First-principles data

formula	space group	case	measured	functional	volume [A^3/atom]
monoclinic GaBrI$_{2}$	Cm	-	-	r2SCAN+D3(BJ)	38
RbKTl2S2	Pm	-	-	BEEF-vdW	36
NbNi2	Immm	-	-	r2SCAN+rVV10	13
tetragonal AlGaZn$_{2}$Li	I-4m2	-	-	r2SCAN meta-GGA	17
orthorhombic IrNbW$_{2}$	Ama2	-	-	GAM	16
tetragonal AlLi$_{2}$Ca$_{3}$	P4/mmm	-	-	PET-MAD-S 1.6 (machine-learned potential)	30
Cd4S2SeTe	R3m	-0.75% uniaxial strain along [1-100]	-	r2SCAN meta-GGA	28
NbVB8	C2/m	at 3 GPa	-	CHGNet 0.3.0 (machine-learned potential)	8
tetragonal Cu$_{4}$Pd	I4/m	-	Cu4Pd (P42/m): volume = 12.44 Å³/atom (diffraction)	MEAM (force field)	12
Hf2TaSe2Te4	P3m1	-	-	r2SCAN+rVV10	28
Sc4Se3STe2	C2	-2% biaxial strain in the (010) plane	-	DFT (PBEsol)	25
monoclinic Pt$_{3}$Se$_{4}$TeS	Cm	-	-	rVV10	22
cubic CuIrSc$_{2}$	Fm-3m	-	-	DFT-LDA	16
luzonite AlGa$_{3}$As$_{4}$	P-43m	-	-	GFN1-xTB (tight binding)	23
orthorhombic Zn$_{3}$Pd	Cmcm	-	-	r2SCAN+SOC	14
rhombohedral Ga$_{4}$InP$_{2}$As$_{3}$	R3m	at 3 GPa	-	PET-OMAD-S (machine-learned potential)	22
chalcopyrite GaCuSe$_{2}$	-	at 0.5 GPa	GaCuSe2 (I-42d) at ambient pressure: volume = 21.76 Å³/atom (293 K, diffraction)	DFT (PBEsol)	21
tetragonal GaMoTi$_{2}$	P4/mmm	-	-	DFT (PBEsol)	15
orthorhombic Ru$_{3}$CuNi$_{2}$Pt$_{2}$	Fmmm	-	-	DFT (PBEsol)	13
orthorhombic SnHgCu$_{2}$Se$_{2}$Te$_{2}$	Fmm2	-0.5% uniaxial strain parallel to [010]	-	optB88-vdW	29
tetragonal Co$_{2}$ZrLa	P4/mmm	-	-	HSE06 hybrid DFT	18
orthorhombic In$_{3}$Pt$_{3}$Zr$_{2}$Hf	Amm2	-	-	BEEF-vdW	20
ZnHg4Se5	I-4	-	-	r2SCAN meta-GGA	28
trigonal Ga$_{5}$InSb$_{6}$	P3m1	-	-	r2SCAN meta-GGA	30